First-principles data

At the PBEsol level, the neutral point defect v_La in LaB6 (lanthanum hexaboride) (Pm-3m) (28 atoms/cell) shows a density of electronic states g(E) within roughly 0.4 eV on either side of the Fermi level of 0.062 states/eV per atom.
According to vdW-DF-cx, Sb substituting for V (next to 6 S) in W2V2S7Se (Pm) (1 in 4) has a density of electronic states g(E) within roughly 0.4 eV on either side of the Fermi level of 0.412 states/eV per atom.
At the revTPSS level, Si4TaTi3 (Pmmm) shows a density of electronic states g(E) within roughly 0.4 eV on either side of the Fermi level of 0.565 states/eV per atom.
At the LAK level, AlMg7 (P-6m2) shows a density of electronic states g(E) within roughly 0.4 eV on either side of the Fermi level of 0.373 states/eV per atom.
According to LAK, C3NbTa2 (P-3m1) has a density of electronic states g(E) within roughly 0.4 eV on either side of the Fermi level of 0.296 states/eV per atom.
At the PBEsol level, the point defect Ge_Sb (site 2 of 5) in Ga4In2PSb5 (Pm) (substitution level 1/10) shows a density of electronic states g(E) within roughly 0.4 eV on either side of the Fermi level of 0.152 states/eV per atom.
According to r²SCAN, the point defect Pb_Hf in HfNTi (Cmmm) (25% Pb substitution) has a density of electronic states g(E) within roughly 0.4 eV on either side of the Fermi level of 0.494 states/eV per atom.
According to LDA, Si8Ti3Zr (Amm2) has a density of electronic states g(E) within roughly 0.4 eV on either side of the Fermi level of 0.293 states/eV per atom.
At the r²SCAN level, AsIn3P2 (P4mm) shows a density of electronic states g(E) within roughly 0.4 eV on either side of the Fermi level of 0.344 states/eV per atom.
According to WC, the point defect Sn_W (site 1 of 2) in N3VW2 (Amm2) (25% Sn substitution) (remark: doubtful: the average over energy may be far from the value at the Fermi level itself, and can even change the other way) has a density of electronic states g(E) within roughly 0.4 eV on either side of the Fermi level of 0.422 states/eV per atom.
According to rev-vdW-DF2, the point defect Ge_Si (site 3 of 4) in InLaPtSi2 (Pmm2) (25% Ge substitution) has a density of electronic states g(E) within roughly 0.4 eV on either side of the Fermi level of 0.352 states/eV per atom.
At the PBE level, Fe substituting for Ir in IrCuAl4 (R-3m) (1 in 4) shows a density of electronic states g(E) within roughly 0.4 eV on either side of the Fermi level of 0.412 states/eV per atom.
At the vdW-DF2 level, In substituting for Sn in SrLiSn (P63/mmc) (8.33% In) shows a density of electronic states g(E) within roughly 0.4 eV on either side of the Fermi level of 0.357 states/eV per atom.
At the r²SCAN level, O substituting for N (next to 1 Hf and 5 Zr) in HfZr3CN3 (I4mm) (8.33% O) shows a density of electronic states g(E) within roughly 0.4 eV on either side of the Fermi level of 0.252 states/eV per atom.
At the PBEsol level, the point defect Re_W (next to 6 Ge and 4 Si) in GeSiW (Pmmn) (substitution level 1/8) shows a density of electronic states g(E) within roughly 0.4 eV on either side of the Fermi level of 0.212 states/eV per atom.
At the optB88-vdW level, the neutral point defect Zr_Hf in HfW4Zr (F-43m) (24 atoms/cell) shows a density of electronic states g(E) within roughly 0.4 eV on either side of the Fermi level of 0.502 states/eV per atom.
According to r²SCAN, the point defect Al_Si (site 1 of 4) in Co2NiPtSi4 (Pm) (12.5% Al substitution) has a density of electronic states g(E) within roughly 0.4 eV on either side of the Fermi level of 0.277 states/eV per atom.
At the PBE level, the neutral point defect v_Se (next to 3 W) in Se4TaW (P-6m2) (24 atoms/cell) (remark: doubtful) shows a density of electronic states g(E) within roughly 0.4 eV on either side of the Fermi level of 0.434 states/eV per atom.
According to LDA, rock salt hafnium(IV) carbide (Fm-3m) has a density of electronic states g(E) within roughly 0.4 eV on either side of the Fermi level of 0.150 states/eV per atom.
At the PBE level, As2CaCo2 (I4/mmm) shows a density of electronic states g(E) within roughly 0.4 eV on either side of the Fermi level of 0.636 states/eV per atom, a spin polarization near the Fermi level of 8.18 % and a maximum local spin moment of 0.662 μ_B. Measurements on it find an ordered moment of 0.37 μB (for Co, 10 K, saturation magnetisation).
According to LDA, the neutral point defect C_Si (site 1 of 2) in C2SiW (P3m1) (32 atoms/cell) has a density of electronic states g(E) within roughly 0.4 eV on either side of the Fermi level of 0.304 states/eV per atom.
At the r²SCAN level, a neutral V interstitial in V2NbTe6 (C2/m) (27-atom cell) shows a density of electronic states g(E) within roughly 0.4 eV on either side of the Fermi level of 0.556 states/eV per atom, a spin polarization near the Fermi level of 22.81 %, a cell spin magnetic moment of 6.468 μ_B and a maximum local spin moment of 1.949 μ_B.
According to PBE+D3(BJ), As2Ga3InN2 (Amm2) has a density of electronic states g(E) within roughly 0.4 eV on either side of the Fermi level of 0.155 states/eV per atom.
According to PBE, AgInOSe (I212121) (remark: doubtful) has a density of electronic states g(E) within roughly 0.4 eV on either side of the Fermi level of 0.067 states/eV per atom.
According to vdW-DF2, MoSe4Ta (P-6m2) has a density of electronic states g(E) within roughly 0.4 eV on either side of the Fermi level of 0.371 states/eV per atom.
At the PBE+D3(BJ) level, the neutral point defect Sn_i in CGeSn2 (P-4m2) (32 atoms/cell) shows a density of electronic states g(E) within roughly 0.4 eV on either side of the Fermi level of 0.236 states/eV per atom.
According to PBE, the point defect S_P (9-fold site) in CuPPd (P-62m) (11.1% S substitution) has a density of electronic states g(E) within roughly 0.4 eV on either side of the Fermi level of 0.419 states/eV per atom.
At the PBE+D3(BJ) level, the point defect Br_Te (site 1 of 4) in NbSe2Te2W (P3m1) (substitution level 1/12) (remark: doubtful: the average over energy may be far from the value at the Fermi level itself, and can even change the other way) shows a density of electronic states g(E) within roughly 0.4 eV on either side of the Fermi level of 0.485 states/eV per atom.
According to RPBE, C2TaZr (R-3m) has a density of electronic states g(E) within roughly 0.4 eV on either side of the Fermi level of 0.276 states/eV per atom.
According to LDA, Ag5InSn2 (Pmm2) has a density of electronic states g(E) within roughly 0.4 eV on either side of the Fermi level of 0.309 states/eV per atom.
According to revTPSS, Zr substituting for Hf in HfMoN2 (P-6m2) (25% Zr) has a density of electronic states g(E) within roughly 0.4 eV on either side of the Fermi level of 0.283 states/eV per atom.
At the SCAN level, GeSn (R-3m) shows a density of electronic states g(E) within roughly 0.4 eV on either side of the Fermi level of 0.072 states/eV per atom.